DFT results

rutile iron(II) fluoride in P42/mnm, no. 136, lattice fixed to that of MnF2 by PBE0 => net magnetization 0.0 μB per atom [experimental value: FeF2 (amorphous): saturation moment per atom = 1.3 μB (film, approximate; saturated at high field, below 21 K, magnetization)]
chromium ditelluride (CrTe2) in Pa-3, no. 205, AFM, alternating (001) planes by DFT-PBEsol => net magnetization 0.0 μB per atom [experimental value: CrTe2 (P-3m1): saturation moment per atom = 0.5667 μB]
Co4InGe in P-6m2, no. 187 by BLYP => net magnetization 0.6 μB per atom
NaMn7O7F in P3m1, -0.8% uniaxial strain along [0001] by DFT-PBEsol (remark: not the ground state) => net magnetization 2.2 μB per atom
half-Heusler NiMnSb, uniaxially strained by +2.4% along [001] by DFT-PBE => net magnetization 1.3 μB per atom [experimental value: unstrained NiMnSb (F-43m): saturation moment per atom = 1.283 μB]
WVO4 in Pmn21, no. 31, under biaxial strain of -1.5% in the (010) plane by rSCAN => net magnetization 0.3 μB per atom
Fe2Co3Ag3 in P4mm by DFT-PBEsol => net magnetization 1.3 μB per atom
Mn2SeSO8 in Amm2, no. 38, (001) plane strained biaxially by +2%, remaining dimensions unchanged by PBE+U => net magnetization 0.8 μB per atom
CoZnO2 in Cm, -3% biaxial strain in the (001) plane, other dimensions held by BLYP => net magnetization 0.8 μB per atom
PbRuO3 in Pm-3m, no. 221, at a pressure of 7.5 GPa by DFT-HSE06 => net magnetization 0.4 μB per atom
NiFe in Pm-3m, no. 221 by LDA (VWN) => net magnetization 1.7 μB per atom [experimental value: Fe0.5Ni0.5 (alloy, Fm-3m): saturation moment per atom = 1.56 μB (single crystal, 300 K, disordered, volume magnetization)]
RhPt2Ni in P3m1, no. 156 by DFT-r2SCAN => net magnetization 0.7 μB per atom